DFT results

Ti3SrBa2O9 (P4/mmm, tetragonal), +0.5% uniaxial deformation along [001]; DFT-PBE; average volume per atom 13 Å³/atom
Y5AsSe3Te3 (P3m1, trigonal); DFT (LDA); ΔE_f -1.1 eV atom⁻¹
WV (Cmmm, orthorhombic), -1% biaxial strain parallel to (001); DFT-PBE; average volume per atom 15 Å³/atom
Si5C3Ge2 (R3m, rhombohedral), 1.5 GPa; AM05; mean density of states in a window of roughly ±0.2 eV centred on E_F 0.216 states/eV per atom
rosiaite-type SrSb2O6, -3% strain along [0001], no Poisson relaxation; DFT-PBEsol; average nearest-neighbor distance ⟨d_NN⟩ 2.057 Å; minimum first-shell distance around O 2.001 Å; longest center-to-vertex distance in the O coordination polyhedron 2.001 Å
Sc2GaN3 (P3m1), on the lattice of In2GaN3; DFT-r2SCAN; bulk modulus 124 GPa
PdPt2Se3 (Cmc21); PET-MAD-S 1.6 (machine-learned potential); wavenumber of the lowest-lying optical phonon at the Brillouin zone centre (negative if imaginary) 30.14 cm⁻¹
NbSeTe (P6_3mc, hexagonal); r2SCAN+rVV10; density 6.627 g/cm^3; average nearest-neighbor distance ⟨d_NN⟩ 2.668 Å; a-axis length 3.578 Å; c-axis lattice parameter 13.54 Å; ⟨d⟩ from the Nb site to its 6 NNs 2.703 Å
Pt7IrSi8 (Pm, monoclinic), +3% biaxial strain parallel to (100); DFT-r2SCAN; mean density of states in a window of roughly ±0.4 eV centred on E_F 0.255 states/eV per atom; mean in-plane stress σ_∥ (positive = tensile) 9.111 GPa
PtNiGeSi (P21/m), -1.5% biaxial strain in the (100) plane; PET-OMAD-S (machine-learned potential); average volume per atom 14 Å³/atom
In2Ga2NSb3 (R3m); DFT-PBEsol; density 5.882 g/cm^3; average nearest-neighbor distance ⟨d_NN⟩ 2.451 Å; a-axis length 4.178 Å; c-axis lattice parameter 41.93 Å; ⟨d⟩ from the N site to its 4 NNs 2.323 Å
MgSn5O6 (P4mm, tetragonal), under biaxial strain of +1.6% in the (001) plane, other dimensions fixed; PBE+D3(BJ); hole eff. mass (directional harmonic avg.) 1.491 m0; strain energy 4.405 meV per atom; mean in-plane stress σ_∥ (positive = tensile) 2.731 GPa
CrRu2Ba3O9 (P6_3/mmc, hexagonal); PBE+U; average volume per atom 14 Å³/atom
MoWS2Se2 (Pm, monoclinic); DFT (LDA); calculated lowest direct band-gap energy E_dir 1.122 eV; vs experiment: MoWS2Se2 (alloy, P63/mmc): optical gap = 1.74 eV (nanostructure, UV-Vis absorbance)
MoSSe (P-6m2, hexagonal); r2SCAN+rVV10; calculated lowest direct band-gap energy E_dir 0.992 eV
CdS (P6_3mc, hexagonal); DFT-r2SCAN; calculated E_g 1.5 eV; vs experiment: CdS (hexagonal (greenockite)): band gap = 2.42 eV (direct)